Calculated properties

* Ca2Mg5Si8O24H2 (C2/m, #12): PBE0 (remark: of the electrons alone, at long wavelengths) refractive index n 1.60, optical anisotropy Δn 0.0295 [expt.: refractive index = 1.622 (tremolite, single crystal, at 589 nm, mean of the principal indices), size of the birefringence = 0.027 (tremolite)]
* defect chalcopyrite In2CdTe4, geometry: r2SCAN-rVV10: QSGW with the vertex computed energy band gap 1.94 eV [expt.: band gap = 1.15 eV (293 K, indirect, unpolarized, optical absorption)]
* OsGe2 (C2/m): MS2 formation energy per atom -0.13 eV atom⁻¹
* ilmenite (TiFeO3): PBE0 site-resolved spin magnetic moment of Fe 3.43 μB [expt.: ordered moment = 4 μB (for Fe, approximate, neutron diffraction)]
* Ba2ZnSi2O7 (C2/c): r²SCAN+rVV10 atomisation energy per atom 6.02 eV atom⁻¹
* BiAgP2Se6 (R-3, #148): DFT (LDA) lattice constant a 6.545 Å, c lattice constant 38.542 Å [expt.: a = 6.644, c = 39.636 Å (powder X-ray diffraction)]
* ZnLa2BaO5 (I4/mcm, #140): DFT (LDA) (remark: of the electrons alone, at long wavelengths) refractive index n 2.21, optical anisotropy Δn 0.0307
* BiNaCs2Cl6 (Fm-3m, #225): r²SCAN+D3 lattice constant a 10.795 Å [expt.: a = 10.839 Å (cubic double perovskite, single crystal, 300 K, X-ray diffraction)]
* NbBr5 (P-1, #2): vdW-DF2 lattice constant a 6.706 Å, lattice constant b 7.316 Å, c lattice constant 9.986 Å, unit cell angle ∠(b, c) 108.64 °, interaxial angle β 90.90 °, interaxial angle gamma 116.26 °
* Hg3Tl2Te4 (C2/c, #15): r²SCAN+rVV10 computed E_g (direct) 0.96 eV [expt.: optical gap = 0.9 eV (at an unstated temperature)]
* In2Li2SiSe6 (Cc, #9), geometry: r2SCAN-rVV10: HISS computed E_g (direct) 2.82 eV [expt.: optical gap = 2.54 eV (at an unstated temperature)]
* NaB15 (Imma): B3LYP computed E_g (direct) 1.18 eV